First-principles data

LDA run on NbCrN [P4/nmm], -1% uniaxial strain along [001] finished: atomic volume = 11 Å³ per atom [observed: unstrained NbCrN (P4/nmm): volume = 11.36 Å³/atom (diffraction)]
PET-MAD-S 1.6 (machine-learned potential) run on Y3LiCu2 [P4/mmm] (remark: without LO-TO splitting) finished: highest Γ-point phonon frequency = 330 1/cm
r²SCAN run on SrIrZn [Imma, orthorhombic] finished: calculated energy gap = 0.0 eV
vdW-DF2 run on Mg3Zn3S2Te2Se2 [Cm, monoclinic] finished: direction-averaged hole mass mh (harmonic mean) = 0.354 m_e, alloy formation enthalpy from the Cm parent compounds Mg3Zn3S2Te4 and Mg3Zn3S2Se4 = 22.62 meV per atom
PET-OMAD-S (machine-learned potential) run on Y2RhSi2 [P4/mbm, tetragonal] finished: formation enthalpy = -1.0 eV per atom
rVV10 run on OsOI2 [Immm, orthorhombic] finished: DOS within ~0.2 eV of EF = 0.389 states/eV per atom, average vF = 5.623 10⁵ m/s
MACE-MPA-0 (machine-learned potential) run on Nb3HfCN3 [I4mm, tetragonal] finished: bulk modulus B = 284 GPa
r²SCAN run on Cd2HgZn3S6 [P3m1, trigonal] finished: unit-cell edge length a = 3.968 Å, length of lattice vector c = 19.75 Å, crystal density = 5.018 g/cm3, mean nearest-neighbor separation = 2.397 Å
PBEsol run on TiTaCu2 [Pmmm, orthorhombic] finished: isotropic aggregate VS = 2.304 km s⁻¹, Debye temperature from elastic wave velocities = 319.1 K
PBEsol run on MgZrN2 [R-3m, rhombohedral] finished: calculated smallest direct gap = 2.027 eV
PBEsol run on Pt2Mo-type VNi2 [Immm, orthorhombic], ε_biax = +0.8% in the (010) plane finished: frequency of the lowest Γ-point optical mode (negative values denote imaginary frequencies) = 193.8 1/cm
HSE06 run on HfNb2C3 [P-3m1, trigonal] finished: DOS within ~0.2 eV of EF = 0.223 states/eV per atom
HISS run on BP [P-6m2], -1% uniaxial strain along [1-100] finished: calculated energy gap = 1.3 eV [observed: unstrained BP (phase not stated): band gap = 2.1 eV (approximate value)]
r²SCAN run on K2B2ZrO6 [R-3m] finished: calculated energy gap = 4.1 eV
HSE06 run on Pt6AuSb [Fm-3m, cubic] finished: calculated energy gap = 0.0 eV
r²SCAN run on BaZnGaSn2 [I-4m2, tetragonal] finished: formation enthalpy = -0.4 eV per atom
r²SCAN run on HfTa3Ga4Sb4 [I4mm] finished: DOS within ~0.4 eV of EF = 0.485 states/eV per atom
PBEsol run on Ti2Cr [Cmcm, orthorhombic], -1.5% (001) biaxial strain, out-of-plane dimension fixed finished: DOS within ~0.2 eV of EF = 1.335 states/eV per atom, E_strain = 6.422 meV per atom, mean in-plane stress σ∥ (positive = tensile) = -5.063 GPa
optB88-vdW run on RhPt2Sn [P4/mmm, tetragonal] finished: formation enthalpy = -0.3 eV per atom
TM run on SrO4 [P2/m] finished: atomic volume = 15 Å³ per atom
HSE06 run on K2TlInI4 [P2/m, monoclinic] finished: calculated smallest direct gap = 3.343 eV
r²SCAN run on monoclinic WO3 [P21/c, monoclinic] (remark: doubtful: two programs disagree under PBEsol) finished: mean nearest-neighbor separation = 1.790 Å, shortest O–neighbor distance in the first coordination shell = 1.774 Å
SG4 run on ordered Mg0.75Cd0.25O [Cmmm, orthorhombic] finished: bulk modulus B = 153 GPa
PBEsol run on Zr3AuZn2 [P4mm, tetragonal] finished: calculated energy gap = 0.0 eV
rVV10 run on BiSbSTe2 [P2/m, monoclinic] finished: Hill-averaged shear modulus GH = 19.53 GPa, E_Hill = 49.27 GPa, maximum phonon frequency at Γ (simulation cell) = 191.7 1/cm, ν (Hill average) = 0.262
PET-MAD-S 1.6 (machine-learned potential) run on RbCdYBr6 [P312, trigonal] finished: formation enthalpy = -1.9 eV per atom
PBEsol run on Zr2Nb2CN3 [Cmmm, orthorhombic] (remark: without LO-TO splitting) finished: highest Γ-point phonon frequency = 665 1/cm
HSE06 run on Ba4ZnBi5 [C2/m, monoclinic] finished: formation enthalpy = -0.8 eV per atom
GW (G₀W₀@PBE) run on Cd2Be2S3Se [R3m, rhombohedral] finished: calculated smallest direct gap = 2.643 eV
PET-OMat-S (machine-learned potential) run on Mn2Co3Al [Cmmm, orthorhombic] finished: formation enthalpy = -0.3 eV per atom
PBEsol run on B2 VFe finished: net spin moment = 0.4 μB/atom [observed: saturation moment per atom = 0.49 μB (CuZn type, 0 K, ordered state)]
LDA run on LiNbOsPb [F-43m, cubic] finished: atomic volume = 16 Å³ per atom